{"compound": "rhombohedral Tl₂CuZnScTe₄", "space_group": "R3m, #160", "method": "HSE06", "calculated E_g^dir [eV]": 1.38}
{"compound": "ZnGa2GeP4", "space_group": "I-4", "system": "temperature: 300", "method": "r2SCAN", "largest principal value of the r2SCAN BTE lattice thermal conductivity tensor at 300 K [W/m·K]": 62.11, "isotopically pure average lattice thermal conductivity at 300 K (r2SCAN, BTE) [W/m·K]": 66.13, "relative weight of four-phonon processes in the scattering of heat-conducting phonons at 300 K (r2SCAN Boltzmann transport) [%]": 11.1, "mean free path above which phonons carry half of the heat at 300 K (Boltzmann transport, r²SCAN) [nm]": 589.9, "κ_L along a at 300 K (BTE, r2SCAN) [W/m·K]": 62.11, "lattice thermal conductivity along the b axis at 300 K (BTE, r2SCAN) [W/m·K]": 62.11}
{"compound": "monoclinic Gd₃ScO₆", "space_group": "P2₁/c, #14", "method": "r2SCAN", "calculated band-gap energy [eV]": 4.25}
{"compound": "rhombohedral BC₂N", "space_group": "R3m, #160", "method": "HSE06", "calculated E_g^dir [eV]": 7.24}
{"compound": "hexagonal Sr₂PtIn₂As₃", "space_group": "P6̄m2, #187", "method": "r2SCAN", "cell volume per atom [A^3/atom]": 26.8}
{"compound": "tetragonal Mg₂HgCdS₄", "space_group": "I4̄2m, #121", "method": "r2SCAN, harmonic", "frequency of the lowest-lying optic mode at the Brillouin-zone centre (r²SCAN, imaginary taken as negative) [cm-1]": 46, "ω_max(Γ) (r2SCAN, no LO-TO splitting) [cm-1]": 343, "minimum r2SCAN phonon frequency at cell-doubling zone-boundary points (negative if imaginary) [cm-1]": 32, "r²SCAN minimum phonon frequency (negative if imaginary, otherwise set to 0) [cm-1]": 0, "ω_max (r2SCAN) [cm-1]": 385, "average phonon frequency ⟨ω⟩ calculated with r2SCAN [cm-1]": 204}
{"compound": "rhombohedral CuZnS₂(112̄0) surface", "space_group": "R3m, #160", "method": "r2SCAN", "WF [eV]": 5.42}
{"compound": "orthorhombic Tm₅Pb₂Ge₂", "space_group": "Cmce, #64", "method": "r2SCAN", "λ × mean-squared phonon energy [meV²]": 50, "logarithmic moment ω_log of the Eliashberg spectral function at the r2SCAN level [meV]": 10.0}
{"compound": "tetragonal ZnTiN₂ (zinc titanium nitride)", "space_group": "I4̄2d, #122", "method": "Meep, on r2SCAN with the gap of HSE06", "wire-grid extinction ratio (ER) at λ = 248 nm [dB]": 48.8, "pass-axis transmittance of the wire grid at 248 nm [%]": 30}
{"compound": "monoclinic LuBi₃O₆(011) surface", "space_group": "Pc, #7", "method": "r2SCAN", "E_surf [J/m²]": 0.44}
{"compound": "triclinic BaLaY₃Si₃O₁₃(001) surface", "space_group": "P1̄, #2", "method": "r2SCAN", "E_surf [J/m²]": 0.71}
{"compound": "monoclinic AgFeGe₂O₆", "space_group": "C2/c, #15", "system": "temperature: 300", "method": "r2SCAN+U", "remark": "without scattering by spins", "largest eigenvalue of κ_lat (r2SCAN+U, phonon BTE, T = 300 K) [W/m·K]": 2.46, "average lattice thermal conductivity of the isotopically pure crystal at 300 K (BTE, r2SCAN+U) [W/m·K]": 2.16, "r2SCAN+U phonon thermal conductivity in the a direction at 300 K from Boltzmann transport theory [W/m·K]": 1.98, "lattice thermal conductivity along the b axis at 300 K (BTE, r2SCAN+U) [W/m·K]": 2.02, "κ_L along c at 300 K (r2SCAN+U, phonon BTE) [W/m·K]": 2.44}
{"compound": "orthorhombic Mo₂C₈O₂NCl₄", "space_group": "Amm2, #38", "method": "PBEsol", "magnetic moment per atom [μ_B/atom]": 0.00}
{"compound": "tetragonal Fe₂GeS₄ (iron germanium sulfide)", "space_group": "P4̄2m, #111", "system": "(100) surface", "method": "r2SCAN", "remark": "may be polar", "E_surf [J/m²]": 0.67}
{"compound": "rhombohedral CdHfN₂", "space_group": "R3̄m, #166", "system": "temperature: 300", "method": "Boltzmann equation in PET-MAD, on a structure that the potential relaxed and DFT didn't", "mean phonon thermal conductivity κ_ph at 300 K from the Peierls-Boltzmann equation with a learned interatomic potential [W/m·K]": 9.63, "lattice contribution to the thermal conductivity at 300 K, maximum over all directions (Boltzmann transport, machine-learnt potential) [W/m·K]": 11.48, "lowest directional lattice thermal conductivity at 300 K from the Boltzmann transport equation with a machine-learning interatomic potential [W/m·K]": 5.94, "highest-to-lowest directional ratio of lattice thermal conductivity κ_l at 300 K obtained by solving the BTE with a machine learning potential (MLP)": 1.93, "κ_L,avg (300 K, isotopically pure, BTE, MLIP) [W/m·K]": 9.81, "MLIP-BTE average phonon linewidth normalized by frequency at 300 K [%]": 3.02}
{"compound": "orthorhombic Ba₂PbTiO₆", "space_group": "Pmc2₁, #26", "method": "r2SCAN", "cell volume per atom [A^3/atom]": 14.5}
{"compound": "orthorhombic CsInSb₄", "space_group": "Pnma, #62", "system": "temperature: 300", "method": "r2SCAN+rVV10", "phonon thermal conductivity along the c axis at 300 K from r2SCAN Boltzmann transport calculations [W/m·K]": 0.59}
{"compound": "Ga7GeO12", "space_group": "R-3", "method": "r2SCAN", "ρ_calc [g/cc]": 6.12, "energy above the convex hull of competing phases [meV/atom]": 169, "cohesion energy [eV atom⁻¹]": 4.75, "total density of states (TDOS) at E_F [per eV per atom]": 0.05}
{"compound": "BaSbO3", "space_group": "R-3", "system": "(2-1-13) surface", "method": "r2SCAN", "E_surf [J/m²]": 0.35}
{"compound": "monoclinic Cu₂NiTiO₄", "space_group": "P2/m, #10", "system": "gap: HSE06, wavelength: 589, thickness: 500", "method": "r2SCAN+U with independent particles and HSE06's gap, at long wavelengths", "zero-frequency IPA refractive index n(0)": 2.52, "long-wavelength birefringence in the independent-particle approximation": 0.165}
{"compound": "orthorhombic AgHgInS₃", "space_group": "C222₁, #20", "method": "r2SCAN+rVV10", "modulus of rigidity (G) [GPa]": 14, "E-modulus [GPa]": 38}
{"compound": "trigonal HfNb₂C₃", "space_group": "P3̄m1, #164", "method": "r2SCAN", "E_form [eV atom⁻¹]": -0.80}
{"compound": "FeCo3", "space_group": "P4/mmm", "method": "r2SCAN", "modulus of rigidity (G) [GPa]": 109, "E-modulus [GPa]": 277}
{"compound": "rhombohedral SnGeAs₂", "space_group": "R3m, #160", "method": "r2SCAN+rVV10", "B_0 [GPa]": 35}
{"compound": "monoclinic FrNb₃O₈", "space_group": "P2₁/m, #11", "system": "temperature: 300", "method": "r2SCAN", "largest principal value of the r2SCAN BTE lattice thermal conductivity tensor at 300 K [W/m·K]": 1.76, "isotopically pure average lattice thermal conductivity at 300 K (r2SCAN, BTE) [W/m·K]": 1.23, "relative weight of four-phonon processes in the scattering of heat-conducting phonons at 300 K (r2SCAN Boltzmann transport) [%]": 13.4, "mean free path above which phonons carry half of the heat at 300 K (Boltzmann transport, r²SCAN) [nm]": 6.6, "κ_L along a at 300 K (BTE, r2SCAN) [W/m·K]": 0.59, "lattice thermal conductivity along the b axis at 300 K (BTE, r2SCAN) [W/m·K]": 1.33}
{"compound": "cubic NaBaHgBi", "space_group": "F4̄3m, #216", "system": "temperature: 300, bands: hse06, carriers: holes, doping: 19", "method": "AMSET without the carriers' screening of phonons (r2SCAN's bands fitted to HSE06's, with spin-orbit coupling)", "intrinsic hole–polar-phonon scattering rate at 300 K [per ps]": 42.1, "AMSET-predicted Seebeck coefficient α at n_h = 10¹⁹ cm⁻³ and T = 300 K [μV K⁻¹]": 364}
{"compound": "zinc-blende boron nitride", "method": "r2SCAN", "remark": "without LO-TO splitting", "ω_max(Γ) [cm-1]": 1044, "experiment": "highest zone-centre phonon 1056 cm⁻¹ (zinc blende (cubic), Raman scattering)"}
{"compound": "orthorhombic CaMgCd₂O₄", "space_group": "Pmn2₁, #31", "method": "HSE06", "calculated E_g^dir [eV]": 2.95, "bandgap calculated with spin–orbit coupling (SOC) [eV]": 2.89}
{"compound": "monoclinic Cu₂ZnSnTe₂Se₂", "space_group": "C2, #5", "method": "r2SCAN+rVV10", "calculated band-gap energy [eV]": 0.07}
{"compound": "cubic NbMo(211) surface", "space_group": "Pm3̄m, #221", "method": "r2SCAN", "WF [eV]": 3.87}
{"compound": "PdGa2Te4", "space_group": "I4/m", "system": "temperature: 600, bands: hse06, carriers: electrons, doping: 19", "method": "AMSET without the carriers' screening of phonons (r2SCAN's bands fitted to HSE06's, with spin-orbit coupling)", "electron mobility at 600 K (AMSET) [cm² V⁻¹ s⁻¹]": 306, "second-best-axis μ_n at 600 K computed with AMSET [cm² V⁻¹ s⁻¹]": 316, "POP share of the total electron scattering rate at 600 K (pure crystal) [%]": 97, "electron POP scattering rate at 600 K (undoped crystal) [per ps]": 26.5, "electron mobility at n = 10¹⁹ cm⁻³ and 600 K (AMSET) [cm² V⁻¹ s⁻¹]": 213, "σ (AMSET, n_e = 10¹⁹ cm⁻³, T = 600 K) [S/cm]": 341}
{"compound": "tetragonal AgCuHgSiTe₄", "space_group": "I4̄, #82", "method": "r2SCAN", "magnetic moment per atom [μ_B/atom]": 0.00}